CdHgZn2S4 (R3m), -1.5% uniaxial strain along [11-20]
functional: HSE06
calculated VBM–CBM gap: 1.61 eV

WCo2Ni (I4/mmm)
functional: vdW-DF2
formation energy per atom: -0.04 eV/atom

V₃ScB₈ (P6/mmm)
functional: PBEsol
average volume per atom: 8.1 Å^3/atom

Pt₂Co₅Mn (I4/mmm)
functional: PBEsol
mass density: 12.92 g/cm3
average nearest-neighbor distance: 2.557 Å
a: 5.113 Å
c-axis lattice parameter: 7.272 Å
Co–neighbour distance averaged over the 12 closest atoms: 2.561 Å
Mn–neighbour distance averaged over the 12 closest atoms: 2.561 Å

Al₇GaN₈ (Cmmm), biaxially strained by +2% in the (001) plane
functional: PBEsol
remark: without LO-TO splitting
highest phonon wavenumber at q = 0 (without LO–TO splitting): 724 1/cm

SnTi (P6₃/mmc), with the lattice vectors of TiGe
functional: TM
average DOS within approximately ±0.2 eV of the Fermi level: 0.681 states/eV per atom
mean carrier speed at the Fermi energy: 2.930 10⁵ m/s

CdI2-type silicon(IV) sulfide (P3̄m1), uniaxial [112̄0] strain of +2.25%
functional: PBEsol+D3
calculated smallest direct gap: 1.815 eV

AlIn₄P₄Sb (R3m)
functional: r2SCAN
average volume per atom: 26.4 Å^3/atom

Au2ZrAl (P4/mmm), on the lattice of Au2AgAl
functional: optB86b-vdW
remark: doubtful
average DOS within approximately ±0.2 eV of the Fermi level: 0.651 states/eV per atom
mean carrier speed at the Fermi energy: 5.321 10⁵ m/s

1T-niobium(IV) selenide (P3̄m1), [11̄00] axis strained by +1.5%, remaining dimensions unchanged
functional: optPBE-vdW
calculated VBM–CBM gap: 0.00 eV
measured: unstrained NbSe2 (P63/mmc): band gap = 0 eV (a metal, no gap)

AuAgSr₂PSb (Cm)
functional: r2SCAN+D4
average volume per atom: 25.6 Å^3/atom

Fe₂CaSiP (I4mm)
functional: rev-vdW-DF2
average volume per atom: 14.5 Å^3/atom

Al₂Ni₃Ca (P6/mmm)
functional: vdW-DF3-opt1
C44: 73.52 GPa
Poisson's ratio (Hill): 0.250
longitudinal wave speed c_L in a polycrystal: 6.409 km s⁻¹
isotropic aggregate V_S: 3.700 km s⁻¹
elastic-constant Debye temperature T_D: 499.1 K

NbFr₂SeCl₅ (I4mm), uniaxial [001] strain of +1.5%
functional: r2SCAN
a: 7.500 Å
c-axis lattice parameter: 10.81 Å
mass density: 4.342 g/cm3
average nearest-neighbor distance: 2.719 Å
minimum distance from Nb to its nearest neighbors: 2.333 Å
longest Nb bond length in the first coordination shell: 2.599 Å

Zn₂RuZr₃ (P4/mmm)
functional: LDA
average DOS within approximately ±0.2 eV of the Fermi level: 0.480 states/eV per atom

GaNbTaB (Cm)
functional: HISS
average DOS within approximately ±0.4 eV of the Fermi level: 0.255 states/eV per atom
energy relative to the composition-weighted average of Ta₂GaB and Nb₂GaB in their R3m forms: -2.017 meV/atom

HfP₂O₆F₂ (P3̄m1)
functional: HSE06+D3
lowest q = 0 optical phonon frequency ν_opt (minus sign if imaginary): 49.75 1/cm

Ga₈As₅Sb₃ (R3m)
functional: PET-OMAD-S (machine-learned potential)
formation energy per atom: -0.21 eV/atom

In₂Ni (P4/mmm)
functional: PBEsol
bulk modulus B_0: 92 GPa

Al₅P₃Se₃ (Pmm2)
functional: HSEsol
average electron effective mass: 0.36 mₑ

Rh₄Ti (I4/m)
functional: HSE06
remark: doubtful: it includes the strain energy of another functional's geometry
formation energy per atom: -0.55 eV/atom

AgBiSCl2 (Cmcm)
functional: r2SCAN
remark: without LO-TO splitting
highest phonon wavenumber at q = 0 (without LO–TO splitting): 310 1/cm

Ga3AlSb4 (P-43m), at 2 GPa
functional: PBEsol
average volume per atom: 27.8 Å^3/atom

ZnMg₄O₅ (I4/m)
functional: PBEsol
static refractive index n(0) averaged over directions: 1.881
birefringence Δn (n_e − n_o): 0.021